DFT results

MoSi<sub>2</sub>Ta (#166) was studied in PET-MAD-S 1.6 (machine-learned potential), where its elastic constant C44 equals 117.7 GPa, its Poisson's ratio (Hill average) equals 0.328, its longitudinal speed of sound in a polycrystal equals 5.332 km/s, its transverse speed of sound in a polycrystal equals 2.695 km/s and its elastic Debye temperature equals 355.8 K.
Fe<sub>5</sub>NiPt<sub>4</sub> (#123) was studied in PET-OMat-S (machine-learned potential), where its elastic constant C44 equals 107.3 GPa, its Poisson's ratio (Hill average) equals 0.272, its longitudinal speed of sound in a polycrystal equals 4.424 km/s, its transverse speed of sound in a polycrystal equals 2.478 km/s and its elastic Debye temperature equals 345.1 K.
Within MACE-MPA-0+D3(BJ) (machine-learned potential), As<sub>2</sub>Sb<sub>2</sub>Se<sub>3</sub>Te<sub>3</sub> (#160) is found to have an elastic constant C44 of 21.66 GPa and a Poisson's ratio (Hill average) of 0.275.
Within SevenNet-0 (machine-learned potential), Ga4Al2PSb5 (P3m1) is found to have an elastic constant C44 of 16.52 GPa, a Poisson's ratio (Hill average) of 0.330, a Vickers hardness (empirical estimate) of 2.745 GPa, a longitudinal speed of sound in a polycrystal of 3.883 km/s, a transverse speed of sound in a polycrystal of 1.955 km/s and an elastic Debye temperature of 214.2 K.
La3VSb5 (P63/mcm) was studied in PET-OMat-S (machine-learned potential), where its elastic constant C44 equals 27.60 GPa, its Poisson's ratio (Hill average) equals 0.281, its longitudinal speed of sound in a polycrystal equals 3.664 km/s, its transverse speed of sound in a polycrystal equals 2.022 km/s and its elastic Debye temperature equals 222.2 K.
NbPt8 (I4/mmm) was studied in PET-OMat-S (machine-learned potential), where its elastic constant C44 equals 105.8 GPa, its Poisson's ratio (Hill average) equals 0.356, its longitudinal speed of sound in a polycrystal equals 4.260 km/s, its transverse speed of sound in a polycrystal equals 2.014 km/s and its elastic Debye temperature equals 269.2 K.
Co<sub>6</sub>PtRh (#187) was studied in PET-OMat-S (machine-learned potential), where its elastic constant C44 equals 80.68 GPa, its Poisson's ratio (Hill average) equals 0.200, its longitudinal speed of sound in a polycrystal equals 4.483 km/s, its transverse speed of sound in a polycrystal equals 2.745 km/s and its elastic Debye temperature equals 394.8 K.
Ir2CoCuAl2 (P4mm) was studied in PET-OMat-S (machine-learned potential), where its elastic constant C44 equals 127.5 GPa, its Poisson's ratio (Hill average) equals 0.287, its longitudinal speed of sound in a polycrystal equals 5.299 km/s, its transverse speed of sound in a polycrystal equals 2.894 km/s and its elastic Debye temperature equals 409.6 K.
Within HSE06, Fe<sub>4</sub>HfPd (#216) is found to have an elastic constant C44 of 78.18 GPa, a largest spin moment on one atom of 2.998 μB, a Poisson's ratio (Hill average) of 0.278, a longitudinal speed of sound in a polycrystal of 4.915 km/s, a transverse speed of sound in a polycrystal of 2.727 km/s and an elastic Debye temperature of 372.5 K.
Within MACE-MPA-0 (machine-learned potential), Al<sub>4</sub>AsGaP<sub>4</sub> (#82) is found to have an elastic constant C44 of 58.83 GPa, a Poisson's ratio (Hill average) of 0.297, a Vickers hardness (empirical estimate) of 6.491 GPa, a longitudinal speed of sound in a polycrystal of 7.108 km/s, a transverse speed of sound in a polycrystal of 3.819 km/s and an elastic Debye temperature of 458.6 K.
Within r2SCAN, MnMoP<sub>2</sub> (#194) (remark: doubtful) is found to have an elastic constant C44 of 168.2 GPa, a Poisson's ratio (Hill average) of 0.203, a longitudinal speed of sound in a polycrystal of 6.832 km/s, a transverse speed of sound in a polycrystal of 4.172 km/s and an elastic Debye temperature of 571.6 K.
NaGaTe2 (I4/mcm) was studied in PET-MAD-S 1.6 (machine-learned potential), where its elastic constant C44 equals 12.00 GPa and its Poisson's ratio (Hill average) equals 0.312.
Cu<sub>3</sub>Mo<sub>3</sub>Rh<sub>2</sub> (#155) was studied in MACE-MPA-0 (machine-learned potential), where its elastic constant C44 equals 79.28 GPa, its Poisson's ratio (Hill average) equals 0.355, its longitudinal speed of sound in a polycrystal equals 5.649 km/s, its transverse speed of sound in a polycrystal equals 2.680 km/s and its elastic Debye temperature equals 370.1 K.
Ni<sub>4</sub>S<sub>4</sub>Ti (#121) was studied in SevenNet-l3i5 (machine-learned potential), where its elastic constant C44 equals 18.70 GPa, its Poisson's ratio (Hill average) equals 0.389, its longitudinal speed of sound in a polycrystal equals 4.907 km/s, its transverse speed of sound in a polycrystal equals 2.091 km/s and its elastic Debye temperature equals 280.9 K.
H<sub>2</sub>NiO<sub>2</sub> (#164) was studied in rev-vdW-DF2, where its elastic constant C44 equals 35.90 GPa, its largest spin moment on one atom equals 1.587 μB and its Poisson's ratio (Hill average) equals 0.239. When it is measured, the ordered moment is 2 μB (beta, brucite type, powder, for Ni, neutron diffraction).
TaIr3Ga2 (P4/mmm) (at 5 GPa) was studied in HSE06, where its elastic constant C44 equals 143.1 GPa, its Poisson's ratio (Hill average) equals 0.305, its longitudinal speed of sound in a polycrystal equals 5.197 km/s, its transverse speed of sound in a polycrystal equals 2.751 km/s and its elastic Debye temperature equals 378.8 K.